First-principles data

[r2SCAN meta-GGA] Ti3VN4 [Cmmm]: volume = 9.3 Å³ per atom
[MACE-MPA-0 (machine-learned potential)] CoNi5 [C2/m]: volume = 10.9 Å³ per atom
[r2SCAN+D3(BJ)] C8H8O2Se2 [P-1]: volume = 10.7 Å³ per atom
[r2SCAN meta-GGA] Ca3Cu3Ga6Sn2Si [C2], pressurized to 3 GPa: volume = 18.8 Å³ per atom
[DFT (PBEsol)] keatite (SiO2): volume = 14.3 Å³ per atom [experimental value: volume = 13.34 Å³/atom (diffraction)]
[DFT (PBEsol)] PtPdNi2 [R-3m], no spin: volume = 12.8 Å³ per atom
[r2SCAN meta-GGA] BaMg2LaMn [P4/mmm] (remark: doubtful): volume = 32.1 Å³ per atom
[DFT (PBEsol)] Hf4ZrAg5 [P4/mmm]: volume = 18.8 Å³ per atom
[r2SCAN+rVV10] TaPdTe4 [Cm], +1% (100) biaxial strain: volume = 26.9 Å³ per atom
[PET-OMat-S (machine-learned potential)] orthorhombic OsB2 [Pmmn]: volume = 9.3 Å³ per atom [experimental value: volume = 9.18 Å³/atom (diffraction)]
[DFT-LDA] Mg3MnO4 [Pmmm], +1.6% (010) biaxial strain: volume = 9.5 Å³ per atom
[GFN1-xTB (tight binding)] GaAl4As4Sb [Imm2]: volume = 22.9 Å³ per atom
[r2SCAN+D3(BJ)] C16H11ClO [P1], uniaxial strain ∥ [010]: +1.5%: volume = 9.9 Å³ per atom [experimental value: unstrained C16H11ClO (P1): volume = 10.22 Å³/atom (100 K, diffraction)]
[SOGGA11] GdCuO2 [R-3m]: volume = 16.4 Å³ per atom
[DFT (PBEsol)] Ni4SnSb [P4mm]: volume = 14.0 Å³ per atom
[r2SCAN meta-GGA] Li2PtCl6 [Fm-3m]: volume = 23.8 Å³ per atom